MgCd2ZnO4 (space group P3m1, trigonal), ε_biax = -2.4% in the (10-10) plane
functional: SevenNet-l3i5 (machine-learned potential)
energy difference ΔE with respect to the unstrained lattice: 7.163 meV atom⁻¹
average in-plane stress (tensile positive): -3.221 GPa

RuIr2Si6 (space group I4/mmm, tetragonal)
functional: DFT-PBEsol
formation energy: -0.45 eV/atom

LaYAl2O6 (space group R32, rhombohedral)
functional: DFT (r2SCAN)
remark: without LO-TO splitting
ω_max(Γ): 767 cm⁻¹

LaBiAl2O6 (space group I-42m), on the lattice of LaYAl2O6
functional: DFT-PBEsol
nearest-neighbor distance averaged over all atoms: 1.997 Å
average distance from the Bi site to its 8 nearest neighbors: 2.534 Å

CoNiCuSn (space group P21/m, monoclinic), +0.75% uniaxial deformation along [001]
functional: DFT-PBE
electronic density of states near the Fermi level (within about 0.2 eV): 0.977 states/eV per atom
spin polarization near the Fermi level: -49.68 %
largest local magnetic moment (spin contribution): 1.209 μB
energy difference ΔE with respect to the unstrained lattice: 0.286 meV atom⁻¹
stress along the uniaxial loading direction (positive for tension): 0.980 GPa

FeCoB (space group Ima2, orthorhombic), ε_biax = -3% in the (001) plane
functional: DFT-PBE
remark: doubtful
energy difference ΔE with respect to the unstrained lattice: 24.07 meV atom⁻¹

chalcopyrite AgInSe2
functional: DFT-PBEsol
remark: doubtful: it includes the strain energy of another functional's geometry
formation energy: -0.35 eV/atom
experiment: formation enthalpy -241.8 kJ/mol

In5P4As (space group I-4, tetragonal)
functional: DFT (r2SCAN)
GH: 33.19 GPa
E_VRH: 85.29 GPa
second-order elastic constant C11: 103.0 GPa
second-order elastic constant C12: 43.51 GPa
second-order elastic constant C13: 51.72 GPa

BaCaHf2O6 (space group P4/mmm, tetragonal)
functional: HSE06@PBE
theoretical minimum vertical band gap: 5.740 eV

Ti2PdNiSi4 (space group Pm)
functional: PET-OMat-S (machine-learned potential)
GH: 46.41 GPa
E_VRH: 125.6 GPa
νH: 0.353
longitudinal acoustic velocity (polycrystalline average): 6.145 km/s
transverse acoustic velocity vT in polycrystalline form: 2.925 km/s
elastic-constant Debye temperature TD: 403.8 K

K5AgSe3 (space group P-62m), +1.5% biaxial strain in the (0001) plane
functional: DFT-PBEsol
a: 8.941 Å
c lattice constant: 4.778 Å
crystallographic density Dx: 2.712 g/cm3
nearest-neighbor distance averaged over all atoms: 2.975 Å
smallest first-neighbour distance of silver: 2.602 Å
longest Ag bond length in the first coordination shell: 2.602 Å

PdPtNi2 (space group R-3m)
functional: EAM (force field)
GH: 55.96 GPa
E_VRH: 151.9 GPa
second-order elastic constant C11: 270.2 GPa
second-order elastic constant C12: 143.8 GPa
second-order elastic constant C13: 122.3 GPa
second-order elastic constant C33: 282.8 GPa

W6PtAl (space group Pm-3)
functional: RPBE
remark: doubtful: it includes the strain energy of another functional's geometry
formation energy: -0.04 eV/atom

WCrSb2 (space group P-6m2, hexagonal), cell parameters taken from WMoSb2
functional: rSCAN
theoretical E_gap: 0.00 eV

inverse spinel Mg2SnO4 (space group Imma, orthorhombic), +1.5% shear deformation between [010] and [001]
functional: PBE+D3
theoretical E_gap: 2.29 eV

InAlNAs (space group R3m, rhombohedral), cell parameters taken from InGaNAs
functional: DFT-PBEsol
electronic density of states near the Fermi level (within about 0.2 eV): 0.106 states/eV per atom

Sn3Ge2Si (space group Cm), -2.4% uniaxial strain along [100]
functional: DFT (r2SCAN)
electronic density of states near the Fermi level (within about 0.2 eV): 0.041 states/eV per atom
energy difference ΔE with respect to the unstrained lattice: 5.862 meV atom⁻¹
stress along the uniaxial loading direction (positive for tension): -2.671 GPa

RbP2BiSe6 (space group P21, monoclinic)
functional: HSE06@PBE
theoretical E_gap: 2.73 eV

Mo4SSe7 (space group Pm, monoclinic), under biaxial strain of +1.5% in the (001) plane, other dimensions fixed
functional: HSE06@PBE
theoretical E_gap: 1.22 eV

B2 NiAl, at 8 GPa
functional: SCAN
mean atomic volume: 11.1 Å³ per atom
experiment: NiAl (Pm-3m) at ambient pressure: volume 11.96 Å³/atom (diffraction)

Sb2O3 (space group Fdd2)
functional: PBE+D3(BJ)
GH: 4.52 GPa
E_VRH: 11.80 GPa

ScInB2O6 (space group R-3), -2.4% uniaxial strain along [1-100]
functional: DFT-PBEsol
mean atomic volume: 10.2 Å³ per atom

InGaNAs (space group P3m1, trigonal)
functional: DFT (LDA)
mean atomic volume: 18.1 Å³ per atom

Ga5AlAs6 (space group P3m1, trigonal)
functional: DFT-PBEsol
second-order elastic constant C33: 142.1 GPa
second-order elastic constant C44: 36.72 GPa
νH: 0.257
theoretical Vickers hardness (Hv, empirical model): 6.268 GPa
longitudinal acoustic velocity (polycrystalline average): 5.054 km/s
transverse acoustic velocity vT in polycrystalline form: 2.892 km/s